First-principles data

## orthorhombic SiC (Pmm2)
PBE results
ρ_calc: 3.099 g/cc
average distance from each atom to its closest neighbor: 1.842 angstrom
a-axis length: 2.993 angstrom
lattice constant b: 3.109 angstrom
c-axis length: 9.233 angstrom
⟨d⟩ from the C site to its 4 NNs: 1.850 angstrom
expt.: SiC (α, P63mc): density = 3.15 g/cm³ (single crystal, whisker)

## rhombohedral SrPb2Zr2Nb2O12 (R-3m), on the lattice of Ba2SrZr2Nb2O12
PBEsol results
reciprocal of the direction-averaged inverse hole effective mass: 1.569 m_e

## rock-salt HfC (Fm-3m), -2% biaxial strain in the (001) plane
PBE results
ρ_calc: 12.98 g/cc
average distance from each atom to its closest neighbor: 2.280 angstrom
shortest C–neighbor distance in the first coordination shell: 2.280 angstrom
distance from C to its farthest first-shell neighbor: 2.346 angstrom
out-of-plane strain normal to (001): 0.837 %
expt.: unstrained HfC (fcc, Fm-3m): density = 12.3 g/cm³

## tetragonal SrPbRu2O6 (I-42m), +2% biaxial strain in the (110) plane
MACE-MPA-0 (machine-learned potential) results
volume: 12.9 Å³ per atom

## rhombohedral MoCo (R-3m)
PBE results
D(E) averaged from about 0.4 eV below to about 0.4 eV above EF: 1.127 states/eV per atom
maximum local spin moment: 0.985 Bohr magnetons

## Zr2HfSiO8 (I-4)
MACE-MPA-0+D3(BJ) (machine-learned potential) results
frequency of the lowest Γ-point optical mode (negative values denote imaginary frequencies): 96.42 cm^-1

## Ge2Ga2O5 (P-3m1)
PBE results
reciprocal of the direction-averaged inverse hole effective mass: 1.093 m_e

## cubic AlP
optB86b-vdW results
volume: 20.7 Å³ per atom

## MgZnO2 (P3m1)
rigid-ion Morse (force field) results
volume: 11.8 Å³ per atom

## tetragonal La4Ni3O10 (I4/mmm), +0.8% biaxial strain in the (001) plane
PET-OMat-S (machine-learned potential) results
volume: 12.5 Å³ per atom
expt.: unstrained La4Ni3O10 (Cmce): volume = 12.16 Å³/atom (diffraction)

## trigonal GeSi2 (P-3m1), +1% biaxial strain in the (0001) plane
r²SCAN results
frequency of the lowest Γ-point optical mode (negative values denote imaginary frequencies): 78.08 cm^-1

## cubic ordered Hf0.75Ti0.25O2 (P-43m)
rSCAN results
remark: doubtful: it includes the strain energy of another functional's geometry
ΔEf: -3.77 eV atom⁻¹